PBEsol run on Mg2PbGeAs4 in I-4 finished: VRH shear modulus G = 20.88 GPa, polycrystalline Young's modulus (Hill) = 55.07 GPa, stiffness matrix element C11 = 69.58 GPa, stiffness matrix element C12 = 41.13 GPa, stiffness matrix element C13 = 42.19 GPa
r²SCAN run on Al₃TaW₂ in #65 (remark: without LO-TO splitting) finished: top zone-centre optical mode = 349 cm⁻¹
PBEsol+SOC run on CoTlCl₃ in #194, ε_biax = -2.4% in the (10-10) plane finished: total magnetic moment per atom = 0.58 μB/atom
TASK run on AgCs₃Br₄ in #221 (remark: doubtful) finished: hole conductivity effective mass (directional harmonic mean) = 1.776 m_e
HSE06 run on ZrTiGe in #129, lattice parameters set to TiVGe values (remark: doubtful: the average over energy may be far from the value at the Fermi level itself, and can even change the other way) finished: density of states N(E) averaged over approximately E_F ± 0.2 eV = 0.409 states/eV per atom
PET-OMAD-S (machine-learned potential) run on Pb₄SSe₂Te in #160, at p = 6 GPa finished: volume = 26.2 A^3/atom
HISS run on GaRuZr in #189 finished: density of states N(E) averaged over approximately E_F ± 0.2 eV = 0.222 states/eV per atom
HISS run on AlHf₄ in #87 finished: theoretical band gap E_g = 0.00 eV
MS0 run on Pd₂LaBaP₂ in #164, at p = 3 GPa finished: density of states N(E) averaged over approximately E_F ± 0.2 eV = 0.243 states/eV per atom
r²SCAN run on SnAgLa₂ in #225 finished: formation enthalpy = -0.60 eV per atom
AM05 run on Ga3InN4 in R3m finished: volume = 12.3 A^3/atom
r²SCAN run on Zn₂MgBeS₄ in #111, under biaxial strain of -1.5% in the (100) plane, other dimensions fixed finished: wavenumber of the lowest-lying optical phonon at the Brillouin zone centre (negative if imaginary) = 92.88 cm⁻¹, orientationally averaged electronic relative permittivity ε_r,∞ = 4.906, n_∞ (orientational average) = 2.215
r²SCAN run on Sc3Ga in Pm-3m finished: formation enthalpy = -0.34 eV per atom
LDA run on SnMgF₆ in #149 (remark: doubtful) finished: hole conductivity effective mass (directional harmonic mean) = 3.309 m_e
r²SCAN run on D022 Ni₃Ta finished: length of lattice vector a = 3.599 Å, unit-cell edge length c = 7.414 Å, density ρ = 12.35 g/cm^3, mean nearest-neighbour distance = 2.545 Å [observed: a = 3.627, c = 7.455 Å (diffraction)]
PBEsol run on wolframite-type MoZnO₄ finished: formation enthalpy = -1.85 eV per atom [observed: MoZnO4 (P-1): formation enthalpy = -1139.7 kJ/mol]
r²SCAN+rVV10 run on Zr₂Hf₂Se₇Te in #6 (remark: doubtful: it includes the strain energy of another functional's geometry) finished: formation enthalpy = -1.49 eV per atom
PBEsol run on TaAl in P21/m finished: electron-phonon interaction constant lambda = 0.579, mean free path of electrons at 300 K = 6.639 nm
PBEsol run on rock-salt CaO, ε_biax = -3% in the (111) plane finished: theoretical band gap E_g = 3.42 eV [observed: unstrained CaO (Fm-3m): band gap = 7.0 eV]
HSE06 run on VGaO₄ in #216 (remark: doubtful) finished: hole conductivity effective mass (directional harmonic mean) = 2.738 m_e
BLYP+D3(BJ) run on CuF₃ in #182, ε_biax = -3% in the (10-10) plane (remark: without LO-TO splitting) finished: top zone-centre optical mode = 499 cm⁻¹
LDA run on Pb₂SrBaBr₈ in #2 finished: hole conductivity effective mass (directional harmonic mean) = 0.943 m_e, VRH shear modulus G = 8.34 GPa, polycrystalline Young's modulus (Hill) = 22.24 GPa, highest Gamma-point phonon wavenumber of the calculated cell = 164.4 cm⁻¹, isotropic Poisson ratio (VRH) = 0.333
LDA run on trigonal BaSi₂ finished: volume = 24.0 A^3/atom [observed: volume = 25.20 Å³/atom (diffraction)]
r²SCAN run on B4 ZnO finished: length of lattice vector a = 3.239 Å, unit-cell edge length c = 5.231 Å, density ρ = 5.688 g/cm^3, mean nearest-neighbour distance = 1.975 Å, average distance from Zn to its 4 nearest neighbors = 1.976 Å [observed: a = 3.25, c = 5.19 Å (zincite), density = 5.68 g/cm³ (zincite, from specific gravity)]
PBEsol run on AuRbICl in #160 finished: static ε_r = 4.0
LDA run on ScAl4P5 in I-4 finished: formation enthalpy = -0.63 eV per atom
MS-B86bl run on AlInScN₃ in #156, at p = 2 GPa finished: theoretical band gap E_g = 1.97 eV
PBEsol run on AlRu₄Nb₃ in #65 finished: formation enthalpy = -0.39 eV per atom
r²SCAN run on NiNb₃ in #223, lattice parameters set to Nb₃Pt values finished: density of states N(E) averaged over approximately E_F ± 0.2 eV = 1.091 states/eV per atom, highest spin magnetic moment among all atomic sites = 0.000 μB
PET-OMAD-S (machine-learned potential) run on Be₂Hg₂SSe₃ in #156 finished: formation enthalpy = -0.43 eV per atom
HSE06 run on SnAg₂Cu₂Sb in #99 finished: wavenumber of the lowest-lying optical phonon at the Brillouin zone centre (negative if imaginary) = 56.82 cm⁻¹
r²SCAN run on Ga₂AuPt₃Mg₄ in #5 finished: volume = 17.7 A^3/atom